Computed values

compound	symmetry	case	experiment	theory	remark	result
AlCo$_{2}$Fe$_{2}$	R-3m, rhombohedral	-	-	PBEsol+SOC	-	magnetic moment per atom 1.5 μB/atom
Cd$_{5}$S$_{4}$Te	I-4m2, tetragonal	-	CdS0.8Te0.2 (alloy): optical gap = 2.0 eV (film, direct allowed transition, Tauc plot)	vdW-DF3-opt2	-	calculated VBM–CBM gap 0.3 eV
AgRb$_{2}$Br$_{3}$Cl	Amm2, orthorhombic	-	-	MS-B86bl	doubtful: it includes the strain energy of another functional's geometry	E$_{form}$ -1.2 eV atom⁻¹
Li2CuAsS4	I-42m	-	-	PBEsol	-	bulk modulus B$_{0}$ 49 GPa
trigonal BaSi$_{2}$	P-3m1, trigonal	-	-	SOGGA	-	density of states within about 0.2 eV of the Fermi energy 0.393 states/eV per atom; avg. Fermi velocity v$_{F}$ 5.896 10⁵ m/s
InN	P-6m2, hexagonal	-	-	r2SCAN	-	wavenumber of the lowest-lying optical phonon at the Brillouin zone centre (negative if imaginary) 196.3 cm-1
SnSc$_{2}$ZnN$_{4}$	I-4, tetragonal	-	-	PBEsol	doubtful	hole effective mass m$_{h}$* harmonically averaged over directions 2.145 m_e
Rb$_{2}$TeBr$_{4}$I$_{2}$	I4/m, tetragonal	-	-	PBEsol	-	elastic-constant Debye temperature T$_{D}$ 102.0 K
FeMn$_{3}$Sc$_{2}$	R-3m, rhombohedral	-	-	r2SCAN	-	magnetic moment per atom 0.7 μB/atom
GaInCuLiTe$_{4}$	I-4, tetragonal	-	-	PET-OMat-S (machine-learned potential)	-	elastic-constant Debye temperature T$_{D}$ 187.2 K
CdSe	P42/mnm	-	CdSe (P63mc): volume = 28.05 Å³/atom (diffraction)	HSE12	-	cell volume per atom 30 Å^3/atom
Sn$_{2}$Pd	I4/mcm, tetragonal	-	-	PBEsol	-	wavenumber of the lowest-lying optical phonon at the Brillouin zone centre (negative if imaginary) 65.62 cm-1
CsRbTl2Hg2S4	P2	+0.5% biaxial strain in the (001) plane	-	r2SCAN	-	largest Hg–ligand distance in the first coordination shell 2.342 Å
Al$_{3}$PdSr	I4mm, tetragonal	-	-	LDA	-	cell volume per atom 20 Å^3/atom
CdMgSe$_{2}$	P-4m2, tetragonal	(100) plane strained biaxially by +1.5%, remaining dimensions unchanged	-	PBEsol	without LO-TO splitting	highest Γ-point phonon frequency 300 cm-1
InCoTi$_{2}$	F-43m, cubic	-	-	PBEsol+SOC	-	density of states within about 0.2 eV of the Fermi energy 0.860 states/eV per atom; largest local magnetic moment (spin contribution) 1.111 μ_B; highest atom-resolved orbital moment m$_{L}$ in absolute value 0.035 μ_B
Ga$_{6}$N$_{2}$PAs$_{3}$	P3m1, trigonal	-	-	r2SCAN+SOC	-	calculated VBM–CBM gap 0.0 eV
Sn$_{2}$Cd$_{2}$PAs$_{3}$	C2, monoclinic	-	-	r2SCAN	without LO-TO splitting	highest Γ-point phonon frequency 320 cm-1
TiZrO$_{4}$	Pc, monoclinic	-	TiZrO4 (alloy, Pbcn): highest zone-centre phonon = 799 cm⁻¹ (Raman spectroscopy)	PET-OMat-S (machine-learned potential)	without LO-TO splitting	highest Γ-point phonon frequency 748 cm-1
Ni$_{5}$PdPtFe	P4/mmm, tetragonal	-	-	PBEsol	-	E$_{form}$ 0.0 eV atom⁻¹
SnCeMg	I4/mmm, tetragonal	under biaxial strain of +3% in the (100) plane	-	PBEsol	-	wavenumber of the lowest-lying optical phonon at the Brillouin zone centre (negative if imaginary) 57.34 cm-1
Ga$_{3}$NAs$_{2}$	P3m1, trigonal	pressurized to 6 GPa	-	PBEsol	-	(V − V$_{0}$)/V$_{0}$ -6.106 %
Ga$_{2}$Sb$_{2}$TeS$_{3}$Se$_{2}$	P1, triclinic	same cell size and shape as Ga$_{2}$Al$_{2}$TeS$_{3}$Se$_{2}$	-	rev-vdW-DF2	-	calculated VBM–CBM gap 0.3 eV
ZnPbTe$_{2}$	P-4m2, tetragonal	-	-	r2SCAN	without LO-TO splitting	highest Γ-point phonon frequency 172 cm-1